Computed values

In experiments on GeI2 (P-6m2), the volume is 32.94 Å³/atom (diffraction). Calculations on CdI2-type GeI2 [P-3m1] with r2SCAN+rVV10 yield a mean atomic volume of 35.5 A^3/atom. With HSE06, we obtain for Na15LiRh8F48 [P3] a calculated bandgap energy of 1.98 eV. With r2SCAN+rVV10, we obtain for the (010) face of GaSe2 [P-1] an ionization potential of 4.92 eV. Calculations on TaPt10Cu4 [I4/m] (slab: large) with RPBE (remark: −0.32 eV on another face) yield an E_ads(O) from RPBE of 1.66 eV. Calculations on the (100) face of C16 Zr2Ni [I4/mcm] (spin-unpolarized) with r2SCAN yield a surface energy per unit area of 1.97 J m⁻². Calculations on the (10-14) face of ordered MgSe0.5S0.5 [R-3m] with r2SCAN+rVV10 yield a surface energy per unit area of 0.56 J m⁻². Calculations on Y3Sb [P42/n] with PBEsol yield a mean atomic volume of 28.7 A^3/atom. Calculations on Ag5In5Sn2(SO4)12 [P2/m] with HSE06 yield a ΔHf of -1.34 eV per atom. Calculations on L12 uranium trialuminide with r2SCAN yield a vF (rms) of 5.92 10⁵ m/s, a ħω_p,a of 4.83 eV, an ωp,b of 4.83 eV and a Drude plasma frequency for E ∥ c of 4.83 eV. With r2SCANh, we obtain for Lu11AgTa4O28 [P1] a calculated energy gap including spin-orbit interaction of 1.85 eV, a density of 9.57 g/cc and a formation energy ΔEcp relative to the most competing phases of 33 meV/atom. With G0W0 from r2SCAN (with r2SCAN's spin-orbit coupling added), we obtain for ordered BeGeAs0.5P1.5 [Pc] a smallest direct bandgap in single-shot GW (G₀W₀) with spin–orbit effects of 1.85 eV and a calculated direct QP gap minus fundamental QP gap (G_0W_0, SOC included) of 0.30 eV. With PBEsol, we obtain for KAgIn2S4 [I-42m] a mean atomic volume of 26.7 A^3/atom.